TmRu3B2 (P6/mmm): calculated and measured properties

Volume: calculated: r2SCAN 12.88 Å³/atom; PBE 13.09 Å³/atom | measured: 12.97 Å³/atom (diffraction)